First-principles data

When GaTe0.5Se0.5 (alloy, monoclinic, C2/m) is measured, the band gap is 1.8 eV (nanostructure, photoluminescence). Within r2SCANh, Ga2TeSe (space group P3m1) (P3m1 order with 33% unlike pairs) is found to have a calculated bandgap of 1.1 eV. Ba2 Cu1 F1 O2 (space group R-3m, no. 166) was studied in HSE06, where its calculated bandgap equals 4.0 eV. I6 Nb1 Zr1 (space group P-31m, no. 162) was studied in LDA (remark: doubtful: a missing or small moment may come from starting with too little spin, or none), where its calculated bandgap equals 0.0 eV. SiGe3N4O2 (space group P1) was studied in evGW@r2SCAN, where its calculated bandgap equals 6.3 eV. Within HSE06, K2 O4 U1 (space group I4/mmm, no. 139) is found to have a calculated bandgap of 4.0 eV. Br2 S2 Zr1 (space group C2/m, no. 12) was studied in CAM-B3LYP, where its calculated bandgap equals 5.3 eV. Measurements on unstrained Cu0.9Ni0.1 (alloy) find a band gap of 0 eV (metallic, no gap). Within GAM, Cu9 Ni1 (space group Cm, no. 8) (uniaxial [001] strain of -3%) is found to have a calculated bandgap of 0.0 eV. Al2 Fe3 Mn1 (space group Cmmm, no. 65) (at 4 GPa) was studied in PBEsol, where its calculated bandgap equals 0.0 eV. Within LDA, ScCoF6 (space group R-3) (on the lattice of TlCoF6) is found to have a calculated bandgap of 0.0 eV. Within WC, Cl2 I1 Li1 (space group P6<sub>3</sub>/mmc, no. 194) is found to have a calculated bandgap of 0.9 eV. Within GW (G0W0 from r2SCAN), In1 La1 O4 Sr1 (space group I4mm, no. 107) is found to have a calculated bandgap of 4.5 eV. C<sub>48</sub>H<sub>26</sub>N<sub>20</sub> (space group P-1, no. 2) (at 4.5 GPa) was studied in LDA (remark: doubtful: the gap is so narrow that the bands may be crossed or inverted), where its calculated bandgap equals 0.1 eV.